compound	symmetry	system	functional	remark	computed band gap [eV]	measured
LaCu3Al2 intermetallic	P6/mmm	-	HSE12s	-	0.00	-
P3Cl14Br	I4/m	-3% uniaxial strain along [110], other dimensions held	HSE06	-	2.87	-
Nb12InAl3 intermetallic	Pmmm	+1.5% uniaxial strain along [010]	LDA	-	0.00	-
Nb2CSe2	R-3m	+2% biaxial strain in the (0001) plane	LDA	-	0.00	-
SrCuInS3	Cmcm	-1% uniaxial strain along [001]	HSE06	-	1.60	-
magnesium iron oxide MgFe2O4	Imma	-	vdW-DF-cx	-	0.00	-
Fe5SbAs3	Imm2	+2.25% shear strain between [001] and [100]	HSE06	-	0.00	-
titanium vanadium indium silicide TiV3In2Si2	P3m1	-	MVS	-	0.00	-
La4Cu4O4SSe3	P4mm	-0.8% uniaxial strain along [110]	evGW0@PBEsol	-	2.71	-
CO2	R-3c	-	r2SCAN+rVV10	-	7.28	-
niobium sulfide NbS	I41md	-	PBEsol+DMFT	-	0.00	-
ZnSc4As4S	R3m	-1.5% uniaxial strain along [11-20], other dimensions held	PBEsol	-	0.98	-
barium bismuth indium sulfide Ba2BiInS5	Cmc21	-	HSE06	-	2.37	band gap 1.55 eV
monoclinic CaGe2O5	-	-	WC	-	2.74	-
lithium cadmium aluminum telluride LiCd2AlTe4	I-42m	-	PBE0	-	3.00	-
strontium indium aluminum fluoride SrInAlF6	P312	on the lattice of CaInAlF6	DD-r2SCANH	-	6.64	-
CdMg7S6Se2	P3m1	+3% biaxial strain in the (0001) plane	PBEsol+D3	-	2.16	-
TaMo6Cr intermetallic	C2/m	Cmmm order	HSE12s	-	0.00	-
Hf4SnS4Se6	P3m1	+3% uniaxial strain along [1-100]	rev-vdW-DF2	-	0.23	-
copper niobium oxide CuNbO3	C2/m	+1.5% uniaxial strain along [001], other dimensions held	GLLB-SC	-	3.00	unstrained CuNbO3 (C2/m): band gap 2.0 eV
Pb7S3Se3Te	R3m	-1% biaxial strain in the (0001) plane	MS-PBEl	-	0.39	-
molybdenum platinum boride Mo3PtB4	Pmmm	+1.5% uniaxial strain along [100]	PBEsol	-	0.00	-
V4NbGa3 intermetallic	I4/mmm	-	r2SCAN	-	0.00	-
AlGeTe3	P-31m	on the lattice of InGeTe3	evGW0@r2SCAN	-	1.53	-
calcium zinc oxide Ca2ZnO3	Immm	-	M08-SO	-	7.15	-
titanium vanadium oxide TiVO4	Pmn21	-	HISS	doubtful	3.77	-
C11H17NO3	P1	-	HISS	-	6.36	-
FeAu	P4/mmm	-	r2SCAN+SOC	-	0.00	-
sodium silver lanthanum phosphide NaAg2LaP2	P-3m1	-	LDA	-	0.00	-
strontium hafnium oxide SrHfO3	Cmcm	-	GLLB-SC	-	7.62	SrHfO3 (cubic perovskite, Pm-3m): band gap 6.1 eV
lanthanum iridium silicide LaIrSi	P213	at 2 GPa	HSE06	-	0.00	LaIrSi (LaIrSi (ZrOS) type, P213) at ambient pressure: band gap 0 eV (a metal, no gap)
NiTi2S4	C2/m	at 2 GPa	TM	-	0.00	-